When SnSi3 (#59) (-2.25% (010) biaxial strain) is calculated with r²SCAN, the theoretical smallest direct gap is 0.288 eV.
We ran PBEsol+DMFT on SrNiSeO6 (P312) and found that its largest lasting moment of a d shell in the paramagnet is 0.000 μB and its largest instantaneous moment of a d shell is 1.177 μB.
When SrCu4Ag (#160) is calculated with PBEsol+D3(BJ) (remark: doubtful), the energy of mixing from SrAg5 and SrCu5 in the F-43m structure is 40.28 meV/atom.
When chalcopyrite zinc tin phosphide (#122) (ε_[001] = +1.6%, uniaxial) is calculated with r²SCAN, the volume is 23 Å³ per atom.
When H4MgCdO4 (#1) is calculated with r²SCAN, the mean distance from Mg to its 6 nearest neighbours is 2.127 Å.
When AuAsS2 (#6) is calculated with SevenNet-l3i5+D3(BJ) (machine-learned potential) (remark: doubtful: it relaxed to a cell whose proportions differ from the given one's by over 8%), the shear modulus (Hill average) is 12.14 GPa, the Young's modulus (Hill average) is 30.98 GPa and the Poisson's ratio (Hill average) is 0.276.
We ran PBEsol on Ti4N (#221) and found that its Drude plasma energy (mean over directions) is 3.806 eV, its resistivity times mean free path, ρλ (mean over directions) is 10.14 10⁻¹⁶ Ω m², its Poisson's ratio (Hill average) is 0.276, its longitudinal speed of sound in a polycrystal is 7.704 km/s, its transverse speed of sound in a polycrystal is 4.286 km/s and its elastic Debye temperature is 589.8 K.
When BaMgAl3 (#22) is calculated with LDA, the volume is 24 Å³ per atom.
When WGe3O8 (Immm) is calculated with PET-OMAD-S (machine-learned potential), the bulk modulus is 198 GPa.
We ran PBEsol on PtPbF6 (#148) and found that its hole mass (harmonic mean over directions) is 2.217 m_e, its shear modulus (Hill average) is 9.07 GPa, its Young's modulus (Hill average) is 21.58 GPa, its elastic constant C11 is 19.75 GPa and its elastic constant C12 is 0.38 GPa.
When HfPdAgAl (#216) (at a pressure of 10 GPa) is calculated with GAM (remark: without LO-TO splitting), the highest zone-center phonon frequency is 272 cm⁻¹.
We ran mBJ on MgTe (F-43m) (+2.4% uniaxial strain along [001], other dimensions held) and found that its theoretical band gap is 3.3 eV. Measurements on unstrained MgTe (F-43m) find a band gap of 3.6 eV.